Computed values

* Y2CuO2Cl3 (P3m1): r²SCAN+rVV10 calculated bandgap energy 0.61 eV
* RbK3S4 (P-3m1): HSE06 calculated bandgap energy 2.66 eV
* LaTaO2F4 (P63/m): r²SCAN+rVV10 calculated bandgap energy 4.09 eV
* Sr2SiSe4 (P21): HSE06 calculated bandgap energy 3.34 eV
* SrOsO5 (P21/c): HSE06 calculated bandgap energy 2.65 eV
* TiBH (R-3m): r²SCAN calculated bandgap energy 0.00 eV
* ScZrTe6 (Pm): GGA-PBE calculated bandgap energy 0.00 eV
* Cs6LaSc(AsO4)4 (P2/m): HSE06 calculated bandgap energy 5.78 eV
* ZrTa4B10 (P6/mmm): r²SCAN calculated bandgap energy 0.00 eV
* KBaScGe2O7 (P-1): r²SCAN calculated bandgap energy 4.43 eV
* K2Cu9S6 (P422): r²SCAN calculated bandgap energy 0.00 eV
* CuZr4S8 (R-3m), spin-unpolarized: r²SCAN calculated bandgap energy 0.00 eV
* ThTiF8 (Amm2): HSE06 calculated bandgap energy 5.44 eV
* ScPO4 (Cmcm), spin-unpolarized: r²SCAN calculated bandgap energy 4.00 eV [experiment: ScPO4 (I41/amd): optical gap = 7.5 eV (powder, exciton peak in VUV luminescence excitation spectrum)]
* CaCu2Si (P63/mmc): r²SCAN calculated bandgap energy 0.00 eV
* Cs8S11 (Pm): r²SCAN+rVV10 calculated bandgap energy 1.49 eV
* LaCoBN (P4/nmm): r²SCAN calculated bandgap energy 0.00 eV
* BaMgSbF (P4/nmm): HSE06 calculated bandgap energy 1.75 eV
* LiBa2I5 (I4/mcm): HSE06 calculated bandgap energy 4.04 eV
* Chevrel-phase LuMo6Se8: r²SCAN calculated bandgap energy 0.00 eV [experiment: band gap = 0 eV (PbMo6S8 type, a metal, no gap)]
* CeThO4 (P4/mmm): HSE06 calculated bandgap energy 3.28 eV
* Ti(SO3)(SO4) (P3): DD-r²SCANH calculated bandgap energy 5.03 eV
* TlAlI4 (P21/m): r²SCAN+rVV10 calculated bandgap energy 3.17 eV
* Cs2SnO3 (Cmcm): HSE06 calculated bandgap energy 4.19 eV